Task: estimate the GGA-PBEsol result for tetragonal Al1 Au2 Cd1 in P4/mmm, #123.
Answer: atomic volume 17.3 Å3/atom

Q: What does MS-PBEl give for tetragonal Mg4 O1 Sb2 in I4/mmm, #139?
A: The hole effective mass (harmonic mean over directions) is 0.331 m₀.

Q: What does EV93 give for Y2TeSeF2 in C2/m (remark: doubtful)?
A: The one-third of the trace of the high-frequency dielectric tensor is 6.214 and the zero-frequency electronic refractive index (directional average) is 2.493.

Task: estimate the PBEsol+DMFT result for orthorhombic Ca1 Rh2 Sr1 Zn1 in Imm2, #44.
Answer: computed electronic band gap 0.00 eV

Q: What does LDA give for Si2Sb2Te3Se3 in P1?
A: The atomic volume is 28.1 Å3/atom.

Task: estimate the optB88-vdW result for trigonal Mo1 S3 Se1 Ti1 in P3m1, #156.
Answer: electronic DOS in a window of about ±0.2 eV centered on the Fermi energy 0.409 states/eV per atom

Task: estimate the GGA-PBEsol result for tetragonal Au1 In1 Pt2 in P4/mmm, #123.
Answer: electronic DOS in a window of about ±0.2 eV centered on the Fermi energy 0.178 states/eV per atom and mean magnitude of the group velocity on the Fermi surface 5.061 10⁵ m/s

Q: What does PET-OMat-S (machine-learned potential) give for cubic Ba2 O6 Ta1 Tl1 in Fm-3m, #225?
A: The lowest zone-center optical phonon frequency (negative if imaginary) is -90.40 cm-1.

Q: What does HLE17 give for trigonal K1 Sc1 Te2 in P-3m1, #164 (cell parameters taken from ScAgTe2)?
A: The computed direct band gap is 1.267 eV.

Q: What does PET-OMAD-S (machine-learned potential) give for monoclinic Al1 In1 Nb2 O8 in Cm, #8?
A: The isotropic shear modulus μ (Hill approximation) is 52.04 GPa, the Hill Young's modulus EH is 141.3 GPa, the highest Gamma-point phonon wavenumber of the calculated cell is 916.2 cm-1, the mixing energy relative to AlNbO4 and InNbO4 in the C2/m structure is 44.93 meV per atom, the isotropic Poisson ratio (VRH) is 0.358 and the longitudinal sound velocity vl (polycrystalline) is 6.979 km/s.

Task: estimate the r²SCAN result for cubic Be1 F6 Na1 Rb2 in Fm-3m, #225.
Answer: lowest zone-center optical phonon frequency (negative if imaginary) 105.4 cm-1

Q: What does CHGNet 0.3.0 (machine-learned potential) give for cubic Co1 In1 Mn2 in F-43m, #216 (-0.5% biaxial strain parallel to (111)) (remark: not the ground state)?
A: The strain-induced change in total energy is 0.380 meV per atom and the ⟨σ∥⟩ (tension positive) is -0.860 GPa.

Task: estimate the r²SCAN result for orthorhombic Au1 Cs1 Mg1 Te2 in Cmme, #67.
Answer: formation energy per atom -0.93 eV atom⁻¹

Task: estimate the rVV10 result for rhombohedral Ca1 Cl1 Mg1 P1 in R-3m, #166.
Answer: bulk modulus 36 GPa

Task: estimate the PET-OMAD-S (machine-learned potential) result for Nowotny–Juza LiZnN.
Answer: isotropic shear modulus μ (Hill approximation) 92.08 GPa, Hill Young's modulus EH 221.2 GPa, stiffness matrix element C11 285.9 GPa, stiffness matrix element C12 41.99 GPa, stiffness matrix element C44 76.18 GPa and isotropic Poisson ratio (VRH) 0.201

Q: What does GGA-PBEsol give for cubic Ag1 Cu2 Ru1 in F-43m, #216 (remark: doubtful: the cell is unstable against strain in DFT)?
A: The stiffness matrix element C11 is 155.0 GPa, the stiffness matrix element C12 is 179.8 GPa and the stiffness matrix element C44 is 78.51 GPa.

Q: What does SevenNet-l3i5 (machine-learned potential) give for monoclinic H4 I2 Mg1 O2 in C2/m, #12 (remark: without LO-TO splitting)?
A: The top zone-centre optical mode is 3384 cm-1.

Task: estimate the PET-MAD-S 1.6 (machine-learned potential) result for rhombohedral B3 Ga5 P8 in R3m, #160.
Answer: formation energy per atom -0.28 eV atom⁻¹

When unstrained AlSb (F-43m) is measured, the thermal conductivity is 0.6 W/(cm K), or 60 W/(m K) (298 K, lattice part).
Task: estimate the r²SCAN result for zinc-blende AlSb (uniaxial strain ε = -1% along [110]).
Answer: lowest zone-center optical phonon frequency (negative if imaginary) 316.0 cm-1, mean κ_lat (T = 300 K) 61.36 W/m·K and direction-averaged lattice contribution to the thermal conductivity at room temperature with every element isotopically pure 64.48 W/m·K

Q: What does GGA-PBEsol give for trigonal Ge2 La1 Pt2 Sc1 in P-3m1, #164?
A: The lowest zone-center optical phonon frequency (negative if imaginary) is 56.02 cm-1.

Measurements on InN (P63mc) find a bulk modulus of 126 GPa (powder).
Q: What does PET-OMAD-S (machine-learned potential) give for wurtzite InN in P63mc, #186?
A: The bulk modulus is 129 GPa.

Task: estimate the GGA-PBEsol result for trigonal Au1 Co1 Sn2 in P-3m1, #164.
Answer: stiffness matrix element C13 81.42 GPa, stiffness matrix element C33 228.8 GPa, stiffness matrix element C44 60.97 GPa, direction-averaged Drude plasma frequency 5.785 eV, ab-plane unscreened plasma frequency 6.583 eV and ωp ∥ c 3.704 eV

Task: estimate the GGA-PBEsol result for ZnLaScCd in F-43m.
Answer: bulk modulus 62 GPa

Task: estimate the GGA-PBEsol result for tetragonal Al1 Ti1 Zr2 in I4/mmm, #139.
Answer: Debye temperature from elastic constants 390.0 K